First-principles data

PBE gives In2CTe (R3m, No. 160) a cell length a of 4.000 Å, a c of 22.04 Å, a ρ of 6.023 g/cm^3, an average nearest-neighbor distance of 2.388 Å and a minimum distance between any two atoms of 2.196 Å.

PBE+D3(BJ) predicts that VBiSe4 (P2/m, No. 10) has a cell length a of 5.524 Å, a lattice parameter b of 3.633 Å, a c of 6.940 Å, a ρ of 6.878 g/cm^3, a β (conventional cell) of 93.58 deg and a mean interlayer distance of 5.513 Å.

PBE predicts that substitutional Te on the I site (Te_I) in hexagonal lithium iodide (site fraction 1/18) has a cell length a of 4.602 Å, a c of 7.345 Å, an average distance from the dopant site to its 4 nearest neighbors of 2.878 Å and a relative change in volume per atom of 0.259 %.

PBEsol predicts that substitutional P on the Ge site (P_Ge) (site 3 of 4) in SnSi3Ge4 (P3m1, No. 156) (site fraction 1/16) has a cell length a of 4.022 Å, a c of 13.16 Å, an average distance from the dopant site to its 4 nearest neighbors of 2.416 Å and a relative change in volume per atom of -0.393 %.

PBEsol predicts that AuPd2Mn3 (Cmmm, No. 65) has a cell length a of 4.034 Å, a lattice parameter b of 12.09 Å, a c of 3.618 Å, a ρ of 10.82 g/cm^3, an average nearest-neighbor distance of 2.692 Å and a minimum distance between any two atoms of 2.683 Å.

PBE+D3(BJ) predicts that substitutional Cl on the S site (Cl_S) (site 3 of 3) in Mo2S3Se (P3m1, No. 156) (site fraction 1/12) has a cell length a of 3.182 Å, a c of 12.24 Å, an average distance from the dopant site to its 3 nearest neighbors of 2.517 Å and a relative change in volume per atom of 0.340 %.

PBEsol predicts that substitutional Ti on the Al site (Ti_Al) (6-fold site) in AlGaO3 (Cm, No. 8) (site fraction 1/6) has a cell length a of 12.15 Å, a lattice parameter b of 3.014 Å, a c of 5.744 Å, an average distance from the dopant site to its 6 nearest neighbors of 2.054 Å and a relative change in volume per atom of 2.129 %.

PBEsol predicts that Al3Cu (C2/m, No. 12) has a cell length a of 9.009 Å, a lattice parameter b of 2.798 Å and a c of 4.766 Å.

PBEsol gives substitutional Cd on the Ga site (Cd_Ga) in GaAlAsBi (R3m, No. 160) (site fraction 1/7) a cell length a of 4.214 Å, a c of 21.25 Å, an average distance from the dopant site to its 4 nearest neighbors of 2.726 Å and a relative change in volume per atom of 0.480 %.

PBEsol gives NiIr2Si6 (I4/mmm, No. 139) a cell length a of 3.934 Å, a c of 16.84 Å, a ρ of 7.793 g/cm^3, an average nearest-neighbor distance of 2.398 Å and a minimum distance between any two atoms of 2.359 Å.

PBEsol gives substitutional Mn on the Fe site (Mn_Fe) (4-fold site) in ferroferric oxide (Fe3O4) (Fd-3m, No. 227) (site fraction 1/12) (remark: not the ground state) a cell length a of 8.081 Å, an average distance from the dopant site to its 4 nearest neighbors of 1.946 Å and a relative change in volume per atom of 0.672 %.

PBE gives substitutional Cu on the Zn site (Cu_Zn) in zinc silicate-II (site fraction 1/8) a cell length a of 7.146 Å, a c of 6.476 Å, an average distance from the dopant site to its 4 nearest neighbors of 1.981 Å and a relative change in volume per atom of -0.062 %.

PBE predicts that Al2GaP3 (Imm2, No. 44) has a cell length a of 3.896 Å, a lattice parameter b of 11.69 Å, a c of 5.505 Å, a ρ of 2.870 g/cm^3, an average nearest-neighbor distance of 2.384 Å and an avg. distance from P to its 4 NNs of 2.385 Å.

PBE predicts that substitutional Y on the Zr site (Y_Zr) (site 1 of 2) in Zr3HfO8 (I-42m, No. 121) (site fraction 1/6) has a cell length a of 5.172 Å, a c of 10.57 Å, an average distance from the dopant site to its 4 nearest neighbors of 2.272 Å and a relative change in volume per atom of 2.545 %.

PBE predicts that Sn2SbBr (R-3m, No. 166) has a cell length a of 4.501 Å, a c of 22.11 Å, a ρ of 5.640 g/cm^3, an average nearest-neighbor distance of 3.134 Å and an avg. distance from Br to its 6 NNs of 3.300 Å.

PBE predicts that substitutional Si on the As site (Si_As) (next to 4 In) in GaIn2As2Sb (P3m1, No. 156) (site fraction 1/8) has a cell length a of 4.345 Å, a c of 10.88 Å, an average distance from the dopant site to its 4 nearest neighbors of 2.575 Å and a relative change in volume per atom of -0.973 %.

PBE predicts that substitutional I on the S site (I_S) in a sheet of hafnium disulphide (HfS2) (site fraction 1/24) has a cell length a of 3.647 Å, a thickness d from the bottommost to the topmost atom of 3.474 Å, an average distance from the dopant site to its 3 nearest neighbors of 3.037 Å and a per-atom area change ΔA/A0 of 0.243 %.

r2SCAN gives substitutional La on the Ba site (La_Ba) (5-fold site) in PbAl5Ba5 (P-6m2, No. 187) (site fraction 1/15) a cell length a of 6.051 Å, a c of 11.17 Å, an average distance from the dopant site to its 5 nearest neighbors of 3.404 Å and a relative change in volume per atom of -1.855 %.

PBE predicts that substitutional P on the Si site (P_Si) (site 3 of 4) in SnGe2Si2 (Cm, No. 8) (site fraction 1/12) has a cell length a of 7.186 Å, a lattice parameter b of 4.139 Å, a c of 16.88 Å, an average distance from the dopant site to its 4 nearest neighbors of 2.559 Å and a relative change in volume per atom of 0.260 %.

r2SCAN predicts that substitutional Ge on the Sb site (Ge_Sb) (site 1 of 4) in AlGa3Sb4 (P3m1, No. 156) (site fraction 1/16) has a cell length a of 4.308 Å, a c of 14.25 Å, an average distance from the dopant site to its 4 nearest neighbors of 2.473 Å and a relative change in volume per atom of -1.489 %.

PBEsol predicts that substitutional Mg on the Bi site (Mg_Bi) in thallium bismuth selenide (TlBiSe2) (R-3m, No. 166) (site fraction 1/7) has a cell length a of 4.203 Å, a c of 22.01 Å, an average distance from the dopant site to its 6 nearest neighbors of 2.809 Å and a relative change in volume per atom of -3.113 %.

PBEsol predicts that MgAg2 (Cmcm) has a cell length a of 8.804 Å, a lattice parameter b of 4.926 Å and a c of 4.766 Å.

PBE predicts that a sheet of Fe2STe (remark: doubtful) has a cell length a of 3.723 Å, an average nearest-neighbor distance of 2.245 Å, a thickness d from the bottommost to the topmost atom of 2.749 Å and an avg. distance from Te to its 4 NNs of 2.483 Å.

PBEsol gives substitutional Zn (Zn_Co) in α-cobalt (P6_3/mmc, No. 194) (6.25% Zn doping) a cell length a of 2.465 Å, a c of 3.989 Å, an average distance from the dopant site to its 12 nearest neighbors of 2.486 Å and a relative change in volume per atom of 1.117 %.

PBEsol predicts that InBNSb (R3m) has a cell length a of 3.622 Å and a c of 18.11 Å.

As measured, FeRh (Pm-3m) has a = 2.99 Å (B2). PBEsol gives B2 iron rhodium (Pm-3m, No. 221) a cell length a of 2.963 Å.

In experiments on ZnSnO3 (R3c), a = 5.262, c = 14.003 Å (powder). PBE predicts that zinc metastannate (ZnSnO3) (R3c, No. 161) has a cell length a of 5.350 Å and a c of 14.22 Å.

PBEsol gives AlCo3 (Pm-3m, No. 221) a cell length a of 3.530 Å, a ρ of 7.694 g/cm^3, an average nearest-neighbor distance of 2.496 Å and a minimum distance between any two atoms of 2.496 Å.

PBEsol predicts that Al5Cu3Ni2 (Cm, No. 8) has a cell length a of 11.80 Å, a lattice parameter b of 3.994 Å, a c of 6.653 Å, a ρ of 5.596 g/cm^3, an average nearest-neighbor distance of 2.425 Å and a β (conventional cell) of 123.0 deg.

PBE predicts that GaAlScN3 (C2/c, No. 15) has a cell length a of 5.197 Å, a lattice parameter b of 9.259 Å, a c of 5.236 Å, a ρ of 5.093 g/cm^3, an average nearest-neighbor distance of 2.083 Å and a β (conventional cell) of 108.1 deg.

PBEsol gives substitutional C on the P site (C_P) in Al2NP (R3m, No. 160) (site fraction 1/7) a cell length a of 3.389 Å, a c of 17.24 Å, an average distance from the dopant site to its 4 nearest neighbors of 1.943 Å and a relative change in volume per atom of -4.551 %.

r2SCAN predicts that substitutional Ta on the Nb site (Ta_Nb) in NbZr2C2N (P-3m1, No. 164) (site fraction 1/4) has a cell length a of 3.254 Å, a c of 7.914 Å, an average distance from the dopant site to its 6 nearest neighbors of 2.261 Å and a relative change in volume per atom of -0.163 %.